With HSE06+BSE, we obtain for zincblende MgSe (-1.2% (111) biaxial strain) an index of refraction n at a wavelength of 589 nm accounting for electron-hole attraction of 2.443. In experiments on unstrained MgSe (phase not stated), the refractive index is 2.42 (at 589 nm).
With PBEsol, we obtain for MgBe2As2 (P-3m1) (remark: without LO-TO splitting) a highest Γ-point phonon frequency of 482 1/cm.
With PBEsol, we obtain for ZrBaTe$_{3}$ (Cmmm) a min. optical phonon freq. at Γ (imag. as negative) of -39.13 1/cm.
Calculations on FeCo2Ga4 (I4/mmm) with HISS (remark: doubtful: the cell isn't fully relaxed) yield a calculated band-gap energy of 0.00 eV.
Calculations on GdPd2In (Fm-3m) with PBEsol yield a unit cell dimension a of 6.730 Å, a crystal density of 10.57 g/cm^3, an avg. NN distance r$_{NN}$ of 2.914 Å, a smallest first-neighbour distance of indium of 2.914 Å and a distance from indium to the furthest atom in its first coordination sphere of 2.914 Å. When it is measured, a = 6.756 Å (diffraction).
Calculations on HfMgSiO$_{5}$ (Cc) with HSE06 yield a calculated band-gap energy of 6.22 eV.
With r2SCAN, we obtain for CoMoSi (P$\bar{6}$2m) (remark: doubtful) a room-temperature resistivity of 114.1 micro-ohm cm.
With PBEsol, we obtain for Al$_{2}$In$_{2}$PAs$_{3}$ (P3m1) an E$_{form}$ of -0.30 eV per atom.
With PBEsol, we obtain for TaZrSi (Fmmm) an E$_{form}$ of -0.73 eV per atom.
Calculations on AgScBaS$_{2}$Te (Cmcm) with RS-DDH yield a calculated band-gap energy of 1.22 eV.
With r2SCAN, we obtain for SnAlAgS$_{4}$ (I$\bar{4}$) a crystal density of 3.746 g/cm^3, an avg. NN distance r$_{NN}$ of 2.325 Å, a unit cell dimension a of 5.787 Å, a unit-cell edge length c of 10.11 Å and a mean bond length between the S site and its 3 nearest neighbours of 2.412 Å.
Calculations on AlBN$_{2}$ (Pm) (+1.5% (100) biaxial strain) with LDA yield a volume of 9.4 Å³ per atom.
Calculations on Bi$_{3}$SbS$_{3}$Te$_{3}$ (Pm) (uniaxially strained by -2.4% along [010]) with r2SCAN+D3(BJ) yield a strain-induced change in total energy of 3.879 meV atom⁻¹ and a tension-positive uniaxial stress of -1.730 GPa.
Calculations on PtNb$_{2}$Ti (Ama2) with PBEsol yield an E$_{form}$ of -0.55 eV per atom.
With r2SCAN, we obtain for Co2B (I4/mcm) (+1.6% biaxial strain in the (001) plane) an electronic DOS in a window of about ±0.2 eV centered on the Fermi energy of 0.574 states/eV per atom, a spin polarization around the Fermi energy of -63.22 %, a maximum atom-resolved spin moment of 1.466 μB, a strain-induced change in total energy of 6.472 meV atom⁻¹ and a ⟨σ$_{∥}$⟩ (tension positive) of 6.995 GPa. In experiments on unstrained Co2B (tetragonal CuAl2-type, I4/mcm), the ordered moment is 0.8 μB (for Co).
Calculations on GaCdZr$_{4}$ (I422) (uniaxially strained by +2% along [110]) with MACE-MPA-0 (machine-learned potential) (remark: without LO-TO splitting) yield a highest Γ-point phonon frequency of 174 1/cm.
Calculations on BiAgPb (P6$_{3}$mc) with SCAN (remark: doubtful: it includes the strain energy of another functional's geometry) yield an E$_{form}$ of 0.07 eV per atom.
Calculations on half-Heusler PtTiGe (F$\bar{4}$3m) (P = 5 GPa) with r2SCAN yield a unit cell dimension a of 5.895 Å, a crystal density of 10.23 g/cm^3, an avg. NN distance r$_{NN}$ of 2.553 Å, a smallest first-neighbour distance of platinum of 2.553 Å, a distance from platinum to the furthest atom in its first coordination sphere of 2.553 Å and a ΔV/V$_{0}$ of -2.747 %. As measured, PtTiGe (F-43m) at ambient pressure has a = 5.935 Å (powder, diffraction).
Calculations on InScO3 (Imma) with WC yield a calculated band-gap energy of 1.41 eV.
Calculations on ScAsSe$_{3}$ (P2$_{1}$/m) with PBEsol yield a bulk elastic modulus of 38 GPa.
With r2SCAN, we obtain for Y2PtTe (R3m) (remark: doubtful) a room-temperature resistivity of 76.0 micro-ohm cm.
With HISS, we obtain for Ge$_{5}$Si$_{2}$C (P3m1) (uniaxially strained by -0.75% along [11$\bar{2}$0]) an electronic DOS in a window of about ±0.2 eV centered on the Fermi energy of 0.027 states/eV per atom, a strain-induced change in total energy of 0.562 meV atom⁻¹ and a tension-positive uniaxial stress of -1.274 GPa.
With PBEsol+DMFT, we obtain for Co$_{8}$Pd (I4/mmm) a maximum dynamically screened moment of a d shell in the paramagnetic state of 0.995 μB, a largest instantaneous d-shell moment m$_{inst}$ of 1.689 μB and a mass enhancement m*/m of 2.688.
Calculations on SnGe$_{4}$C (I$\bar{4}$m2) (P = 2 GPa) with WC yield an electronic DOS in a window of about ±0.2 eV centered on the Fermi energy of 0.248 states/eV per atom.
Calculations on AlScCu$_{2}$Se$_{4}$ (I$\bar{4}$2m) (+1% (001) biaxial strain) with r2SCAN yield a volume of 23.0 Å³ per atom.
With PBEsol, we obtain for AuLi$_{2}$Si (F$\bar{4}$3m) a volume of 13.6 Å³ per atom.
With BEEF-vdW, we obtain for CoMo (P4/mmm) (+1% (001) biaxial strain) an electronic DOS in a window of about ±0.2 eV centered on the Fermi energy of 0.750 states/eV per atom, a Fermi-surface average of v$_{F}$ of 4.633 10⁵ m/s, a strain-induced change in total energy of 3.328 meV atom⁻¹ and a ⟨σ$_{∥}$⟩ (tension positive) of 4.233 GPa.
Calculations on Ba$_{4}$Zn$_{4}$SiGePb$_{2}$ (Imm2) with r2SCAN yield a calculated band-gap energy of 0.00 eV.
With PET-OMat-S (machine-learned potential), we obtain for RhLaGe (P4/nmm) a min. optical phonon freq. at Γ (imag. as negative) of 92.02 1/cm.
With r2SCAN, we obtain for AuNbTiHf (P4mm) a volume of 18.3 Å³ per atom.
With PET-OMat-S+D3(BJ) (machine-learned potential), we obtain for In$_{4}$PAsSb$_{2}$ (Pmm2) (+0.5% (001) biaxial strain) a volume of 31.0 Å³ per atom.
With r2SCAN+D3(BJ), we obtain for AuZrF$_{6}$ (P$\bar{1}$) (remark: without LO-TO splitting) a highest Γ-point phonon frequency of 608 1/cm.